DFT results

Task: estimate the r²SCAN result for tetragonal Cu2ZnSnS4 (P-42c, No. 112) (remark: without LO-TO splitting).
Answer: top optical phonon 357 cm⁻¹
In experiments on Cu2ZnSnS4 (I-4), the highest zone-centre phonon is 352 cm⁻¹ (single crystal, polarised Raman scattering).

Q: What does r²SCAN give for tetragonal La2Rh4FeNiB2 (I4/mmm, No. 139)?
A: The computed band gap is 0.00 eV.

Task: estimate the PET-OMAD-S (machine-learned potential) result for cubic Ti3Te (Pm-3n, No. 223).
Answer: longitudinal speed of sound in a polycrystal 5.129 km/s, transverse speed of sound in a polycrystal 2.574 km/s and elastic Debye temperature 334.8 K

Task: estimate the PET-OMat-S+D3(BJ) (machine-learned potential) result for tetragonal KAg2PTe4 (I-42m, No. 121) (remark: doubtful: it relaxed to a cell whose proportions differ from the given one's by over 8%).
Answer: lowest optical phonon at the zone centre (negative if imaginary) -38.46 cm⁻¹

Task: estimate the HSE result for trigonal Mg2Ir3Sb (P-3m1, No. 164).
Answer: bulk modulus 193 GPa

Q: What does GGA-PBEsol give for monoclinic Mg4BiAsN6 (Cm, No. 8)?
A: The bulk modulus is 120 GPa.

Q: What does vdW-DF2 give for wurtzite CdSe ((11-20) plane strained biaxially by -1.5%, remaining dimensions unchanged) (remark: doubtful: the gap is so narrow that the bands may be crossed or inverted)?
A: The computed smallest direct gap is 0.132 eV.
In experiments on unstrained CdSe (P63mc), the band gap is 1.7 eV (300 K).

Q: What does HSE12s give for rhombohedral TlAsTe2 (R3m, No. 160)?
A: The computed band gap is 0.29 eV.
When TlAsTe2 (amorphous) is measured, the optical gap is 0.62 eV (300 K).

Task: estimate the GGA-PBEsol result for GaAl5N4P2 (P3m1) (at 4.5 GPa).
Answer: lowest optical phonon at the zone centre (negative if imaginary) 54.18 cm⁻¹

Task: estimate the r²SCAN result for monoclinic ordered Zr1.5Ti1.5C2 (C2, No. 5) (fixed Zr3Mo3C4 cell).
Answer: mean distance to the nearest neighbour 2.165 Å and mean distance from the Ti site to its 4 nearest neighbours 2.188 Å

Task: estimate the HISS result for C15 Laves phase TaV2.
Answer: density of states within about 0.2 eV of the Fermi level 1.223 states/eV per atom

Task: estimate the GGA-PBEsol result for ScGaAlN3 (I4mm) (remark: doubtful).
Answer: mean electron mass 0.25 electron masses

Q: What does GGA-PBEsol give for Li2BaSrSb2 (P-3m1) (on the lattice of Li2BaCaSb2)?
A: The lowest optical phonon at the zone centre (negative if imaginary) is 68.53 cm⁻¹.

Q: What does r²SCAN+rVV10 give for orthorhombic Sc6AlN7 (Immm, No. 71) (-1.6% biaxial strain parallel to (001))?
A: The energy relative to the unstrained cell is 9.236 meV/atom and the mean in-plane stress, positive in tension is -8.677 GPa.

Task: estimate the GGA-PBEsol result for trigonal Cs2KI3 (P-3m1, No. 164) (remark: without LO-TO splitting).
Answer: top optical phonon 109 cm⁻¹

Q: What does r²SCAN give for monoclinic ordered PbS0.2Te0.8 (C2/m, No. 12) (remark: without LO-TO splitting)?
A: The top optical phonon is 155 cm⁻¹.

Task: estimate the GGA-PBEsol result for LiBaBO3 (C2/m) (remark: doubtful: two programs disagree under PBEsol).
Answer: hole mass (harmonic mean over directions) 3.263 m_e

Task: estimate the GGA-PBEsol result for orthorhombic GaAl2P3 (C2221, No. 20).
Answer: lowest optical phonon at the zone centre (negative if imaginary) 96.79 cm⁻¹, mean lattice thermal conductivity at 300 K 33.16 W/(m K) and mean lattice thermal conductivity at 300 K with a single isotope of each element 33.77 W/(m K)

Q: What does r²SCAN+SOC give for orthorhombic Li2AgCl3 (Immm, No. 71)?
A: The volume is 19.1 Å³ per atom.

Q: What does r²SCAN give for tetragonal K2FeGeTe4 (I-42m, No. 121) (uniaxial strain ∥ [001]: -1%) (remark: without LO-TO splitting)?
A: The top optical phonon is 249 cm⁻¹.

Task: estimate the HSE result for monoclinic BaSrPb4Te6 (C2/m, No. 12).
Answer: computed band gap 1.80 eV

Q: What does r²SCAN+SOC give for rhombohedral MgZn3Se3Te (R3m, No. 160) (remark: doubtful: it includes the strain energy of another functional's geometry)?
A: The energy of formation is -0.90 eV per atom.

Q: What does GGA-PBEsol give for rhombohedral Rb4BeAs2 (R-3m, No. 166) (remark: without LO-TO splitting)?
A: The top optical phonon is 767 cm⁻¹.

Task: estimate the SCAN+rVV10 result for tetragonal Mg4S2SeTe (P4mm, No. 99).
Answer: hole mass (harmonic mean over directions) 0.444 m_e

Q: What does DFT-LDA give for orthorhombic LaPdZn2Al (Imm2, No. 44)?
A: The density of states within about 0.2 eV of the Fermi level is 0.671 states/eV per atom.

Task: estimate the GGA-PBEsol result for monoclinic MoIrCuAl3 (P2/m, No. 10) (remark: without LO-TO splitting).
Answer: top optical phonon 393 cm⁻¹

Q: What does r²SCAN give for NbS (P-6m2)?
A: The volume is 15.6 Å³ per atom.
Measurements on it find a volume of 15.55 Å³/atom (diffraction).

Q: What does TM give for tetragonal SrAuCuSi2 (I-4m2, No. 119)?
A: The density of states within about 0.2 eV of the Fermi level is 0.308 states/eV per atom.

Q: What does HSE give for TiPtSSe3 (P3m1) (remark: doubtful)?
A: The computed band gap is 0.42 eV.

Task: estimate the GGA-PBEsol result for Ta2Mn (I4/mmm).
Answer: density of states within about 0.2 eV of the Fermi level 0.397 states/eV per atom, mean Fermi velocity 6.125 10⁵ m/s, shear modulus (Hill average) 102.0 GPa, Young's modulus (Hill average) 268.0 GPa, elastic constant C11 422.8 GPa and elastic constant C12 135.3 GPa

Task: estimate the GGA-PBEsol result for tetragonal RbNaS (P4/nmm, No. 129) (uniaxial strain ∥ [001]: -1%) (remark: without LO-TO splitting).
Answer: top optical phonon 223 cm⁻¹

Q: What does GGA-PBEsol give for tetragonal Ta3Cr (P4/mmm, No. 123) (+2% biaxial strain parallel to (100))?
A: The lowest optical phonon at the zone centre (negative if imaginary) is 92.37 cm⁻¹.